Computed values

When GeSiO4 in P2_1 (uniaxially strained by +3% along [100], zero transverse strain) is calculated with PBE (remark: doubtful), the direction-averaged hole mass m_h (harmonic mean) is 2.886 m0.

We ran r2SCAN on Na2PdH4 in I4/mmm and found that its calculated band gap is 2.50 eV.

When SnGeTe2 in R3m is calculated with LDA, the mean atomic volume is 27.6 Å^3/atom.

When Sc in Im-3m is calculated with RPBE, the bulk modulus K is 51 GPa. In the lab, Sc (α, hcp, P63/mmc) shows a bulk modulus of 56.7 GPa (300 K).

When Mo3Mn5Ni3Al in P3m1 is calculated with PBE, the largest single-site spin moment (m_max) is 0.820 Bohr magnetons.

We ran PBE on RhCo in R-3m and found that its theoretical density is 10.45 g cm⁻³, its ⟨d_NN⟩ is 2.614 angstrom, its a is 2.646 angstrom, its lattice constant c is 12.73 angstrom and its shortest Rh–X distance (X any atom) is 2.614 angstrom.

When TaSbO5 in Pm is calculated with r2SCAN, the direction-averaged hole mass m_h (harmonic mean) is 2.056 m0.

When alpha-GeTe in R3m (-1.6% (0001) biaxial strain) is calculated with HSE06@PBE, the calculated minimum direct band gap is 0.703 eV.

We ran PBE on β-cristobalite SiO2 in Fd-3m (+2% (110) biaxial strain) and found that its mean atomic volume is 17.7 Å^3/atom. In experiments on unstrained SiO2 (Fd-3m), the volume is 15.04 Å³/atom (diffraction).

We ran PBEsol on LuScO3 in R3m (-1.5% uniaxial strain parallel to [0001]) and found that its strain-induced change in total energy is 1.605 meV/atom and its axial stress under uniaxial loading (tensile positive) is -2.508 GPa.

When a 2D sheet of TaMoSe4 (uniaxial ΔL/L_0 = +3% along the in-plane direction orthogonal to a shortest lattice vector) is calculated with rev-vdW-DF2, the vacuum work function is 5.66 eV.

When BaSrMn2O5 in Pmc2_1 (non-spin-polarized) is calculated with TPSS (remark: doubtful: it includes the strain energy of another functional's geometry), the energy relative to the FM-initialized state is 1512 meV per Mn atom.

When Bi3Sb in R3m (+1.5% biaxial strain in the (0001) plane) is calculated with PET-OMAD-S (machine-learned potential), the mean atomic volume is 33.7 Å^3/atom.

When InB2As3 in P-6m2 (at 1 gigapascals) is calculated with PBE+D3(BJ), the mean density of states in a window of roughly ±0.4 eV centred on E_F is 0.295 states/eV per atom.

When FeCo2Ni4 in R-3m is calculated with PW91, the calculated band gap is 0.00 eV.

When a 2D sheet of WMoSe4 (same cell size and shape as WMoS4) is calculated with HSE06, the ionisation energy is 5.48 eV.

When Ga5NP3As in Imm2 is calculated with r2SCAN+D3(BJ), the direction-averaged hole mass m_h (harmonic mean) is 0.210 m0.

When Al4PAs3 in Amm2 is calculated with PET-MAD-S 1.6 (machine-learned potential) (remark: without LO-TO splitting), the ω_max(Γ) is 395 cm^-1.

We ran SevenNet-0+D3(BJ) (machine-learned potential) on YAlO3 in R-3c and found that its heat of formation is -3.43 eV atom⁻¹. Experimentally, YAlO3 (perovskite, Pnma) has a formation enthalpy of -1813.4 kJ/mol (298 K).

We ran PBE on BaSrCrBiS6 in F-43m and found that its mean density of states in a window of roughly ±0.2 eV centred on E_F is 0.919 states/eV per atom, its spin polarization near the Fermi level is 56.13 % and its largest single-site spin moment (m_max) is 1.991 Bohr magnetons.

We ran PBE+D3 on Ag2CuAl in P3m1 (-0.8% uniaxial strain parallel to [11-20]) (remark: doubtful) and found that its mean Fermi velocity ⟨v_F⟩ is 9.440 10⁵ m/s.

When orthorhombic MgSiN2 in Pna2_1 ([001], [010] shear strain component = +1.2%) is calculated with PBEsol, the ⟨d_NN⟩ is 1.827 angstrom, the d_min(Mg–first shell) is 2.069 angstrom and the distance from magnesium to the furthest atom in its first coordination sphere is 2.125 angstrom.

When LiZn in P4_2/mmc is calculated with PBEsol, the theoretical density is 4.263 g cm⁻³, the ⟨d_NN⟩ is 2.635 angstrom, the a is 4.273 angstrom and the lattice constant c is 6.173 angstrom.

When Al3PAsSb in P3m1 (+1% uniaxial strain parallel to [11-20]) is calculated with PBE, the strain-induced change in total energy is 0.719 meV/atom and the axial stress under uniaxial loading (tensile positive) is 0.948 GPa.

We ran PBEsol on Ge3Si3N8 in C2 (+2.4% uniaxial strain along [001], other dimensions held) and found that its lowest optical-branch frequency at the BZ center (negative for an imaginary mode) is 178.5 cm^-1 and its average high-frequency dielectric constant is 5.322.

When InAs in Immm is calculated with PBEsol, the mean atomic volume is 22.6 Å^3/atom. In experiments on InAs (F-43m), the volume is 27.79 Å³/atom (diffraction).

When TaTi3Si4 in Pmmm (+1.2% biaxial strain in the (100) plane) is calculated with MACE-MPA-0 (machine-learned potential), the mean atomic volume is 15.0 Å^3/atom.

We ran TASK on H2CdO2 in P-3m1 and found that its calculated minimum direct band gap is 3.891 eV.

When GaSc2N3 in I4/mmm is calculated with PET-MAD-S 1.6 (machine-learned potential), the C44 is 162.1 GPa, the Voigt-Reuss-Hill Poisson ratio ν_VRH is 0.206, the polycrystalline longitudinal elastic wave velocity v_l is 8.725 km/s, the polycrystalline shear wave velocity is 5.311 km/s and the Debye temperature derived from elastic moduli is 790.8 K.

When ScTaC2 in P6_3/mmc is calculated with PET-OMat-S (machine-learned potential), the bulk modulus K is 219 GPa.

We ran PET-MAD-S 1.6 (machine-learned potential) on CuInTe2 in C2/m and found that its lowest optical-branch frequency at the BZ center (negative for an imaginary mode) is 39.22 cm^-1.

We ran PBE+U on NaCoMo2O8 in P-1 and found that its mean atomic volume is 15.4 Å^3/atom.